DFT results

- alpha-silver aluminum oxide: B1WC theoretical energy band gap 2.88 eV [experiment: band gap 3.2 eV (3-layer polytype, powder, diffuse reflectance)]
- KIn<sub>3</sub>As<sub>2</sub>Te<sub>2</sub> (space group P-4m2, No. 115): HSE12 theoretical energy band gap 1.15 eV
- TaRhCu<sub>2</sub> (space group I4/mmm, No. 139): PBEsol theoretical energy band gap 0.00 eV
- ordered Ta<sub>0.25</sub>Nb<sub>0.75</sub>VAl (space group Pmm2, No. 25), (001)-plane biaxial strain: -0.5%: HSE06 theoretical energy band gap 0.00 eV